First-principles data

Compound	Space group	observed	Method	ΔH_f [eV atom⁻¹]
In2LuLi	Fm-3m	-	r2SCAN	-0.4
VK3Se4	I-43m	-	r2SCAN	-1.2
ordered Ba0.5Ca0.5AcTe2	R-3m	-	r2SCAN+rVV10	-1.9
beta-sodium gallate	-	-	r2SCAN+rVV10	-2.1
CuAc2RbTeSe3	Cmcm	-	r2SCAN	-1.7
AlTc3Th2	Cmcm	-	r2SCAN	-0.3
Mg2TiO4	Imma	Mg2TiO4 (Fd-3m): formation enthalpy -2164 kJ/mol (298 K)	r2SCAN	-3.1
marcasite-type iron diselenide	Pnnm	formation enthalpy -108.7 kJ/mol (powder, 298.15 K, assessed thermochemical data)	r2SCAN	-0.3
Y2WRuB4	P21/m	-	r2SCAN	-0.5
SrGeS2	P21/c	-	r2SCAN+rVV10	-1.4
BeNiCo2B2	Cmcm	-	r2SCAN	-0.2
zirconium tetrachloride	Pca21	ZrCl4 (P2/c): formation enthalpy -234.17 kcal/mol (298 K, chlorination calorimetry)	r2SCAN+rVV10	-2.2
PtTi2Sc	P42/mmc	-	r2SCAN	-0.6
Sc3RhC4	Immm	-	r2SCAN	-0.6
AgCrS2	R3m	-	r2SCAN+rVV10	-0.7
CdBa	Pm-3m	-	r2SCAN	-0.3